How well do first-principles methods describe Mg3Si2O5(OH)4 (P63cm)?

Density: experiment: 2560 kg/m³, or 2.56 g/cm³ (antigorite) | calculated: r2SCAN+rVV10 2.62 g/cm³
Volume: experiment: 9.89 Å³/atom (diffraction); 9.90 Å³/atom (293 K, diffraction) | calculated: r2SCAN+rVV10 9.76 Å³/atom